Simulation summary

When tetragonal AgCrPd2 in P4/mmm (at 16 GPa) is calculated with DFT-LDA, the average volume per atom is 13.3 Å^3/atom.

We ran MACE-MPA-0+D3(BJ) (machine-learned potential) on triclinic C3S8 in P-1 (at 1 GPa) and found that its lowest optical-branch frequency at the BZ center (negative for an imaginary mode) is 40.83 cm⁻¹.

We ran PET-OMat-S (machine-learned potential) on tetragonal MoNb5Sn2 in P-4m2 (-1% biaxial strain in the (001) plane) and found that its average volume per atom is 18.3 Å^3/atom.

We ran HSE06 hybrid DFT on monoclinic Ag2CdS3SiTe in Cm (+1.6% biaxial strain in the (001) plane) and found that its a-axis lattice constant is 8.385 Å, its b-axis length is 8.104 Å, its unit-cell edge length c is 7.093 Å, its density is 4.865 g/cc, its avg. NN distance r_NN is 2.351 Å and its smallest first-neighbour distance of tellurium is 2.519 Å.

When C14H8Se2 in P21/c (at 3 GPa) is calculated with HSE06+D3, the calculated minimum direct band gap is 3.015 eV.

We ran WC on Cu3Au-type InNi3 (+1.8% shear strain between [110] and [001]) and found that its magnetization M is 0.13 μB per atom.

We ran r2SCAN+SOC on tetragonal CoLaZn6 in P4/mmm (remark: not the ground state) and found that its density of states within about 0.2 eV of the Fermi energy is 0.535 states/eV per atom, its largest local magnetic moment (spin contribution) is 1.733 μ_B and its maximum absolute site-resolved orbital moment m_orb is 0.069 μ_B.

When AgCN in R3m is calculated with GW (G0W0@PBEsol), the calculated bandgap is 5.57 eV.

When trigonal ordered Ga0.75Al0.25Se0.625S0.375 in P3m1 (at 2 GPa) is calculated with SOGGA, the calculated minimum direct band gap is 1.362 eV.

We ran HSE06 hybrid DFT on hexagonal Te2V in P-6m2 and found that its magnetization M is 0.33 μB per atom.

When RbCdBiBr6 in P312 is calculated with DFT (PBEsol) (remark: without LO-TO splitting), the ω_max(Γ) is 160 cm⁻¹.

When rhombohedral O3V2 is calculated with HSE06 hybrid DFT, the magnetization M is 0.80 μB per atom.

Measurements on NaO3Ta (Pm-3m) find a volume of 12.15 Å³/atom (diffraction). When cubic perovskite NaO3Ta is calculated with PET-OMat-S (machine-learned potential), the average volume per atom is 12.6 Å^3/atom.

We ran PBEsol+D3(BJ) on monoclinic Cd2CuInS4 in Cm and found that its average volume per atom is 22.1 Å^3/atom.

We ran TPSS on 2H delafossite AgAlO2 (+2.4% biaxial strain in the (11-20) plane) and found that its strong optical absorption onset E_onset at 10 μm⁻¹ is 2.958 eV, its power reflection coefficient at 589 nm is 21.43 %, its n at 589 nm is 2.724, its optical constant k at λ = 589 nm is 0.000, its n at 193 nm is 0.959 and its optical constant k at λ = 193 nm is 0.693.

We ran r2SCAN meta-GGA on RuCo3Si8 in Cmmm (at 12 GPa) and found that its longest Ru bond length in the first coordination shell is 2.389 Å and its volumetric change is -5.296 %.

When monoclinic HfK2Li2S4 in C2/m is calculated with r2SCAN+rVV10+SOC (remark: doubtful), the hole effective mass m_h* harmonically averaged over directions is 0.755 m_0.

When Te (P3121) is measured, the band gap is 0.34 eV (direct). We ran WC on tetragonal Te in P41 and found that its calculated minimum direct band gap is 0.513 eV.

When hexagonal B4MgSi in P6/mmm is calculated with PET-MAD-S 1.6 (machine-learned potential), the lowest optical-branch frequency at the BZ center (negative for an imaginary mode) is -43.36 cm⁻¹.

We ran Stillinger-Weber (force field) on rhombohedral ordered Hg0.75Cd0.25Se0.5Te0.5 in R3m and found that its lowest optical-branch frequency at the BZ center (negative for an imaginary mode) is 29.06 cm⁻¹.

When rhombohedral AgO2Tl in R-3m is calculated with SevenNet-l3i5 (machine-learned potential), the Hill-averaged shear modulus G_H is 19.29 GPa, the E_VRH is 54.14 GPa, the c11 is 112.2 GPa, the c12 is 65.04 GPa, the c13 is 74.66 GPa and the c33 is 233.7 GPa.

We ran r2SCAN+D3(BJ) on Ga3Se2S in P3m1 (-0.75% biaxial strain in the (0001) plane) (remark: doubtful) and found that its electron band mass is 0.53 m_0.

In the lab, C18H12N4 (P-1) shows a volume of 11.19 Å³/atom (295 K, diffraction). When triclinic C18H12N4 in P-1 is calculated with r2SCAN+D3(BJ), the average volume per atom is 10.5 Å^3/atom.

When Ti3Co5 in Cmmm is calculated with DFT (PBEsol), the magnetization M is 0.06 μB per atom.

We ran OFR2 on orthorhombic ordered AlP0.5As0.5 in Pmn21 (+1.2% uniaxial strain along [010]) and found that its calculated bandgap is 1.69 eV.

When tetragonal ordered Cd0.2Hg0.8S in I-4 is calculated with r2SCAN meta-GGA, the density is 6.861 g/cc, the avg. NN distance r_NN is 2.559 Å, the a-axis lattice constant is 9.370 Å, the unit-cell edge length c is 5.927 Å and the mean distance d_avg of the 4 nearest atoms from the S site is 2.566 Å.

When thortveitite-type Mg2As2O7 in C2/m is calculated with r2SCAN+rVV10, the strong optical absorption onset E_onset at 10 μm⁻¹ is 5.477 eV, the power reflection coefficient at 589 nm is 7.845 %, the n at 589 nm is 1.778, the optical constant k at λ = 589 nm is 0.000, the n at 193 nm is 1.997 and the optical constant k at λ = 193 nm is 0.416.

When VSnSe3Te in Cm is calculated with OFR2, the near-E_F spin polarization is 50.10 % and the largest local magnetic moment (spin contribution) is 1.463 μ_B.

When MgZr3O in Cmcm is calculated with r2SCAN meta-GGA, the average volume per atom is 18.5 Å^3/atom.

We ran vdW-DF2 on trigonal Au3C6KN6Pd in P312 (remark: doubtful: the average over energy may be far from the value at the Fermi level itself, and can even change the other way) and found that its density of states within about 0.4 eV of the Fermi energy is 0.330 states/eV per atom.

When rhombohedral Ag2InLa4Rh in R-3m (+1% biaxial strain in the (0001) plane) is calculated with r2SCAN meta-GGA, the a-axis lattice constant is 5.443 Å, the unit-cell edge length c is 25.64 Å, the density is 7.490 g/cc, the avg. NN distance r_NN is 3.095 Å, the smallest first-neighbour distance of silver is 3.161 Å and the longest Ag bond length in the first coordination shell is 4.012 Å.

We ran TPSS on CsCl-type AlRh (+1% biaxial strain in the (110) plane) and found that its average volume per atom is 13.5 Å^3/atom.